Simulation summary

In the lab, Fe2B (I4/mcm) shows a volume of 9.24 Å³/atom (diffraction). According to DFT (r2SCAN), tetragonal Fe2B (I4/mcm) has a V/N of 9.2 Å³ per atom.

At the GAM level, Ta2WRu9 (P4/mmm) shows an average DOS within approximately ±0.4 eV of the Fermi level of 1.105 states/eV per atom.

At the DFT (PBEsol) level, Zr₅AgIn₄ (#123) shows a c33 of 149.1 GPa, a c44 of 83.67 GPa, a ν (Hill average) of 0.292, a polycrystalline longitudinal sound velocity of 4.639 km s⁻¹, a polycrystalline transverse sound velocity of 2.514 km s⁻¹ and an elastic Debye temperature θ_D of 303.7 K.

According to r2SCAN+SOC, the (100) surface of La2Rh2In (P4/mbm) (11.4 Å film) has a surface energy of 1.05 J/m^2.